At the DFT-LDA level, tetragonal Mg4RhAu (space group P4/mmm, no. 123) (on the lattice of Mg4RhCu) shows a density of states N(E) averaged over approximately EF ± 0.2 eV of 0.255 states/eV per atom. According to HSE06 hybrid DFT, orthorhombic PZO (space group Imma, no. 74) has a theoretical E_gap of 3.15 eV. At the vdW-DF-C09 level, rhombohedral MgZrN2 (space group R-3m, no. 166) (at 10 GPa) shows a theoretical lowest direct band-gap energy E_dir of 1.976 eV. According to r2SCAN meta-GGA, rhombohedral Ni2Ag3 (space group R-3m, no. 166) has a lowest zone-centre optic mode frequency (negative when imaginary) of 50.00 cm^-1. At the HSE06 hybrid DFT level, orthorhombic Ta2NbHfN4 (space group Pmm2, no. 25) shows a density of states N(E) averaged over approximately EF ± 0.2 eV of 0.352 states/eV per atom. According to vdW-DF-cx, InTiZnGa (space group Pmmm) has an E_f of -0.27 eV/atom. At the HISS+SOC level, HfTiTaPd (space group P4mm) shows a theoretical E_gap of 0.00 eV. According to TASK, rhombohedral Sn2GeSi (space group R3m, no. 160) has an electron band mass of 0.03 m0. At the WC level, orthorhombic B4PAsSb2 (space group Amm2, no. 38) (+1.5% biaxial strain in the (010) plane) shows a theoretical E_gap of 0.60 eV. According to DFT (PBEsol), orthorhombic Ca2ZnO3 (space group Pnma, no. 62) has an E_f of -2.47 eV/atom. According to HSE06 hybrid DFT, trigonal CaScAu2Ga2 (space group P-3m1, no. 164) has a lowest zone-centre optic mode frequency (negative when imaginary) of 64.72 cm^-1. At the DD-r²SCANH level, BePb3S4 (space group C2/m) shows a theoretical E_gap of 1.69 eV. At the r²SCAN+rVV10 level, monoclinic NiAu2F8 (space group C2/m, no. 12) shows a V/N of 13.2 Å³ per atom. As measured, NiAu2F8 (P21/c) has a volume of 13.89 Å³/atom (diffraction). According to r2SCAN meta-GGA, Ba2Ta2O7 (space group Cmcm) (at 20 GPa) has a lowest zone-centre optic mode frequency (negative when imaginary) of 42.36 cm^-1, an average ε∞ of 4.615 and a n∞ (orientational average) of 2.148. At the PBEsol+D4 level, tetragonal CsRbAg2S2 (space group P4mm, no. 99) shows a lowest zone-centre optic mode frequency (negative when imaginary) of 54.33 cm^-1. At the HSE06 hybrid DFT level, MgRuO4F (space group C2/m) (remark: doubtful) shows a theoretical E_gap of 1.30 eV. According to BEEF-vdW, orthorhombic CdHg2ZnTe4 (space group Amm2, no. 38) has a polycrystalline transverse sound velocity of 1.424 km s⁻¹ and a ΘD (elastic) of 144.0 K. According to HSE06 hybrid DFT, hexagonal NbZrCGe (space group P-6m2, no. 187) has a lowest zone-centre optic mode frequency (negative when imaginary) of 96.69 cm^-1. At the DFT (PBEsol) level, monoclinic YScGe2O7 (space group C2, no. 5) (-2.4% biaxial strain in the (001) plane, other dimensions held) shows a theoretical lowest direct band-gap energy E_dir of 4.211 eV. At the DFT-LDA level, Ti2AlC MAX phase (space group P63/mmc) shows a V/N of 13.3 Å³ per atom. At the r2SCAN meta-GGA level, rhombohedral CaPdZnGe (space group R3m, no. 160) shows an E_f of -0.55 eV/atom. At the r²SCAN+rVV10 level, orthorhombic Zr2VSi2Ge (space group Cmmm, no. 65) shows a total magnetic moment per atom of 0.18 μB per atom. According to DFT (PBEsol), trigonal AuB (space group P-3m1, no. 164) has a bulk resistivity × MFP, basal plane of 7.471 10⁻¹⁶ Ω m² and a bulk resistivity × MFP, c direction of 8.681 10⁻¹⁶ Ω m². At the HSE06 hybrid DFT level, tetragonal Al3As2Sb (space group I-4m2, no. 119) (-1.5% biaxial strain in the (001) plane) shows a theoretical lowest direct band-gap energy E_dir of 1.911 eV. According to DFT (PBEsol), CaAlSbO (space group P63mc) (remark: doubtful) has a static k value of 15.4. According to MS2, FeSi2 (space group P4/mmm) has a density of states N(E) averaged over approximately EF ± 0.2 eV of 0.392 states/eV per atom and a Fermi velocity averaged over the Fermi surface of 2.616 10⁵ m/s. According to PET-OMat-S (machine-learned potential), BaSrSn2Se4 (space group P2/m) has an incompressibility of 44 GPa. According to LAK, AgCuZnSiSe4 (space group I-4) (remark: doubtful: it includes the strain energy of another functional's geometry) has an E_f of -0.48 eV/atom. According to CHGNet 0.3.0+D3(BJ) (machine-learned potential), cubic tellurium hexafluoride (space group Im-3m, no. 229) (at 8 GPa) has a lowest zone-centre optic mode frequency (negative when imaginary) of -154.4 cm^-1. At the DFT-LDA level, Cu4SnPbTe6 (space group Cm) shows a V/N of 28.0 Å³ per atom. At the LDA (VWN) level, tetragonal Pd3Au (space group I4/mmm, no. 139) (-2.25% biaxial strain in the (100) plane) shows a density of states N(E) averaged over approximately EF ± 0.2 eV of 1.560 states/eV per atom and a Fermi velocity averaged over the Fermi surface of 2.413 10⁵ m/s. At the r2SCAN meta-GGA level, orthorhombic Ti3WN2 (space group Imm2, no. 44) shows a Drude ħω_p (rms average over x, y and z) of 3.168 eV and an orientationally averaged ρλ figure of merit of 14.99 10⁻¹⁶ Ω m².